First-principles data

crystal & space group & case & functional & remark & result & experiment \\
\hline
tetragonal Zr2Ni2Sn & P4/mbm & compare: mixture & RPBE & - & V0 (RPBE) 17.78 Å³/atom; formation energy computed using the RPBE functional -0.557 eV atom⁻¹ & volume 17.05 Å³/atom (diffraction) \\
tetragonal CsPt50 & I4/m & - & r2SCAN & the magnetic order is undecided & maximum atomic magnetic moment μ_max 0.29 μB; μ_0M_s 0.18 T; spin polarization ratio at the Fermi energy (absolute value) 14 %; E(lowest non-FM order) − E(FM) 1 meV per magnetic atom & - \\
(211) cubic W3NiGa2C surface & Fd-3m & ISPIN = 1 & r2SCAN & - & surface energy γ 2.28 J/m^2 & - \\
hexagonal RbHf9N10 & P-6m2 & - & r2SCAN & - & net magnetic moment μ 0.00 μ_B/atom & - \\
tetragonal Ba2ThTaO6 & I4/m & V_{O}⁰ & r2SCAN & - & change in total supercell magnetisation on introducing a vacancy 0.57 μB & - \\
orthorhombic BaLaHfTaO4N2 & Cmc2_1 & - & HSE06 & - & calculated minimum direct band gap 2.89 eV; calculated band gap with SOC 2.84 eV & - \\
rhombohedral Li14Zn12N13 & R3 & - & r2SCAN & - & elastic shear modulus 90 GPa; modulus of elasticity 218 GPa & - \\
(010) orthorhombic sodium chromate surface & - & ISPIN = 1 & r2SCAN & may be polar & surface energy γ 1.22 J/m^2 & - \\
cubic SiC (silicon carbide) & Pa-3 & - & r2SCAN & - & ΔHf 0.21 eV atom⁻¹ & SiC (β, cubic, F-43m): formation enthalpy -0.338 eV/atom (298 K) \\
Mg3ZnTe4 & P-43m & - & a fit to the RPA's screening (on r2SCAN's bands) & - & range-separation parameter μ 1.11 Å⁻¹ & - \\
triclinic AgWO4 & P-1 & - & HSE06 & - & calculated energy gap 1.46 eV & - \\
RaIrAl4 & Pmma & compare: mixture & PBEsol & - & volume V from the PBE functional revised for solids (PBEsol) 21.86 Å³/atom; PBEsol formation energy -0.458 eV atom⁻¹ & - \\
triclinic Al3TaO7 & P-1 & - & HSE06 & - & calculated minimum direct band gap 5.15 eV; calculated band gap with SOC 5.09 eV & - \\
orthorhombic CsBa7Ni9Ru3Zn4GeAs15 & Pmm2 & - & r2SCAN & - & B0 60 GPa & - \\
MoFe3Al2 & P-3m1 & - & r2SCAN & - & ΔHf -0.11 eV atom⁻¹ & - \\
triclinic Ag15InSn7TcSe8S16 & P1 & - & r2SCAN & - & maximum atomic magnetic moment μ_max 3.17 μB; μ_0M_s 0.00 T; E(lowest non-FM order) − E(FM) -3 meV per magnetic atom & - \\
tetragonal Ca3GeO5 & P4/ncc & - & r2SCAN+rVV10 & - & mean atomic volume 14.1 Å³/atom & - \\
V3Ni9Cu3Ga & P21/m & - & r2SCAN & - & ρ_calc 8.76 g/cm^3; energy above the convex hull of competing phases 30 meV per atom; crystal binding energy relative to isolated atoms 4.58 eV atom⁻¹; total density of states (TDOS) at EF 0.52 per eV per atom & - \\
Ag6Be3Sn2MoTe11Cl & Cm & - & r2SCAN+rVV10 & - & ΔHf -0.15 eV atom⁻¹ & - \\
hexagonal Hf2ZrPbB5 & P-6m2 & - & PBEsol & - & elastic shear modulus 108 GPa; modulus of elasticity 257 GPa & - \\
trigonal HgCd5Te6 & P31m & - & r2SCAN+rVV10 & - & net magnetic moment μ 0.00 μ_B/atom & - \\
monoclinic CaHf2N3 & C2/m & - & r2SCAN+rVV10 & - & ρ_calc 9.95 g/cm^3; energy above the convex hull of competing phases 19 meV per atom; crystal binding energy relative to isolated atoms 6.95 eV atom⁻¹; total density of states (TDOS) at EF 0.18 per eV per atom & - \\
monoclinic VS3 & P2_1/m & - & r2SCAN+rVV10 & - & interlayer sliding barrier 1.80 meV/Å^2; barrier height for layer gliding (at the higher-barrier gap where there are two) 1.80 meV/Å^2 & - \\
rhombohedral Ca2Fe6O11 & R32 & - & r2SCAN+U & - & B0 154 GPa & - \\
ScTiCu2As3 & R3m & (01-15) surface & r2SCAN & - & surface energy γ 0.61 J/m^2 & - \\
monoclinic La2SbN & C2/c & - & r2SCAN+rVV10 & - & net magnetic moment μ 0.00 μ_B/atom & - \\
cubic NaSrTaSiO6 & F-43m & - & r2SCAN & - & elastic shear modulus 138 GPa; modulus of elasticity 344 GPa & - \\
orthorhombic Mg6GeO8 & Cmcm & - & HSE06 & - & mean atomic volume 9.7 Å³/atom & - \\
Ga2O3 & Pnma & - & r2SCAN & - & mean atomic volume 10.5 Å³/atom & Ga2O3 (C2/m): volume 10.44 Å³/atom (273 K, diffraction) \\
(0001) trigonal Zr8Ge2C7 surface & P-3m1 & - & r2SCAN & - & surface energy γ 0.93 J/m^2 & - \\
monoclinic GeNbO3F & P2_1/c & - & r2SCAN+rVV10 & - & ΔHf -2.47 eV atom⁻¹ & - \\
(015) orthorhombic TaPt2 surface & Immm & - & r2SCAN & - & surface energy γ 2.52 J/m^2 & - \\